* Pb2TiMnO6 (P4/mmm, no. 123): r²SCAN+rVV10 net spin moment 0.30 μ_B/atom
* TiReS2Te2 (P-6m2, no. 187): PBE+D3(BJ) formation energy per atom -0.40 eV per atom
* C15 NbCo2 (Fd-3m), +2% biaxial strain in the (001) plane, other dimensions held: PBE mean NN distance 2.531 Å, smallest first-neighbour distance of niobium 2.795 Å, longest center-to-vertex distance in the Nb coordination polyhedron 2.948 Å
* Rb4CoAuC4 (P-3m1, no. 164): MACE-MPA-0 (machine-learned potential) B0 30 GPa
* FeCoPd (Imm2, no. 44): EAM (force field) mean atomic volume 12.7 Å³ per atom
* CsF (Fm-3m, no. 225), in the TlF lattice: rVV10 electron band mass 0.53 m_0
* ordered Sn1.5Ge1.5N4 (Imm2, no. 44): PBEsol electron band mass 0.13 m_0
* C15 ZrV2 (Fd-3m, no. 227), (001) biaxial strain, ε = +1.2%: MACE-MPA-0 (machine-learned potential) mean atomic volume 16.7 Å³ per atom [measured: unstrained ZrV2 (Fd-3m): volume 17.15 Å³/atom (diffraction)]
* Au4In7Bi (Amm2, no. 38): RPBE (remark: without LO-TO splitting) highest Γ-point phonon frequency 132 cm⁻¹
* PtS2 (P-3m1): PBE+D3(BJ) lattice parameter a 3.579 Å, lattice constant c 4.664 Å, ρ_calc 8.316 g/cm³, mean NN distance 2.392 Å [measured: a = 3.54, c = 5.02 Å (CdI2 type (C6)), density 7.7 g/cm³ (CdI2 type, single crystal, slightly Pt-deficient, hydrostatic weighing)]
* CsRbBiTlCl6 (F-43m): rev-vdW-DF2 harmonic mean of the directional hole effective masses 0.192 m_0
* tetragonal BaTiO3, under 2 GPa: PBEsol+U (remark: doubtful; without LO-TO splitting) highest Γ-point phonon frequency 486 cm⁻¹ [measured: BaTiO3 (P4mm) at ambient pressure: highest zone-centre phonon 515 cm⁻¹ (single crystal, Raman)]
* Co3NiGeSi3 (R3, no. 146), (0001) biaxial strain, ε = +1%: PET-OMat-S (machine-learned potential) mean atomic volume 11.5 Å³ per atom
* InAlO3 (R32, no. 155), (10-10) biaxial strain, ε = -2%: PBEsol lattice constant c 13.32 Å, ρ_calc 6.116 g/cm³, mean NN distance 1.945 Å, smallest first-neighbour distance of indium 2.047 Å, longest center-to-vertex distance in the In coordination polyhedron 2.314 Å, out-of-plane strain normal to (10-10) 1.753 %
* ordered Ga0.5In0.5CuO2 (P2/m, no. 10): MACE-MPA-0 (machine-learned potential) formation energy per atom -1.35 eV per atom
* 2H-CuGaO2 (P63/mmc): r²SCAN+D3(BJ) mean atomic volume 10.8 Å³ per atom [measured: CuGaO2 (R-3m): volume 11.32 Å³/atom (diffraction)]
* MnVO4 (Cmmm), +2% biaxial strain in the (001) plane, other dimensions held: PBE net spin moment 0.64 μ_B/atom
* Zn2SO4 (P2/c, no. 13): PBE electron band mass 0.40 m_0
* GdNiSi3 (P2/m, no. 10): PBE+U formation energy per atom -0.67 eV per atom
* CaSnF2I2, isolated sheet: PBEsol (remark: doubtful) EA 3.68 eV
* PdAu6AgIn2 (P3m1, no. 156), under 2 GPa: PBE (remark: doubtful) density of states N(E) averaged over approximately EF ± 0.2 eV 0.337 states/eV per atom
* Hf4O7Te (Pmm2): MACE-MPA-0 (machine-learned potential) formation energy per atom -3.24 eV per atom
* SrAl4 (I4/mmm), +3% uniaxial strain along [001]: r2SCAN (remark: doubtful) density of states N(E) averaged over approximately EF ± 0.2 eV 0.239 states/eV per atom
* ZrMo3C2N2 (P-3m1), +3% biaxial strain in the (11-20) plane, other dimensions held: r2SCAN mean NN distance 2.217 Å, smallest first-neighbour distance of carbon 2.169 Å, longest center-to-vertex distance in the C coordination polyhedron 2.454 Å